Calculated properties

Crystal, Symmetry, Case, Functional, Result, experiment
tetragonal Cs3TaO8, I-42m, -, PBEsol, D_calc 5.311 g/cm^3; mean nearest-neighbour (NN) spacing 1.898 Å; cell length a 7.358 Å; unit-cell parameter c 8.173 Å; mean distance between the Cs site and its first-shell neighbors 2.992 Å, a = 7.394 Å (powder X-ray diffraction)
monoclinic ScAlNb2O8, Cm, -, r2SCAN, D_calc 4.178 g/cm^3; mean nearest-neighbour (NN) spacing 1.897 Å; cell length a 12.51 Å; unit-cell parameter b 3.841 Å; unit-cell parameter c 6.679 Å; conventional unit-cell parameter β 107.2 °, -
hexagonal tin carbide, P63mc, -, PBE, D_calc 6.634 g/cm^3; mean nearest-neighbour (NN) spacing 2.198 Å; cell length a 3.589 Å; unit-cell parameter c 23.46 Å; average Sn-site bond length (4 nearest neighbors) 2.199 Å, -
cubic tungsten disilicide, Fm-3m, -, r2SCAN, D_calc 7.939 g/cm^3; mean nearest-neighbour (NN) spacing 2.536 Å; cell length a 5.856 Å; shortest distance between tungsten and a neighbouring atom 2.536 Å, WSi2 (I4/mmm): density 9.86 g/cm³
ScTaO4, P-4m2, -, PBE, D_calc 7.448 g/cm^3; mean nearest-neighbour (NN) spacing 2.024 Å; cell length a 3.516 Å; unit-cell parameter c 5.228 Å; average Sc-site bond length (4 nearest neighbors) 2.062 Å, -
tetragonal PbTiO2S, P4/mmm, -, r2SCAN, D_calc 6.880 g/cm^3; mean nearest-neighbour (NN) spacing 2.237 Å; cell length a 3.947 Å; unit-cell parameter c 4.944 Å; average Pb-site bond length (4 nearest neighbors) 2.791 Å, -
cubic potassium cadmium fluoride, Pm-3m, under an applied pressure of 1.5 GPa, r2SCAN, D_calc 4.157 g/cm^3; mean nearest-neighbour (NN) spacing 2.365 Å; average Cd-site bond length (6 nearest neighbors) 2.184 Å, -
hexagonal Ni6CSi2, P-62m, -, PBEsol, D_calc 7.847 g/cm^3; mean nearest-neighbour (NN) spacing 2.178 Å; cell length a 6.080 Å; unit-cell parameter c 2.779 Å; average C-site bond length (6 nearest neighbors) 1.996 Å, -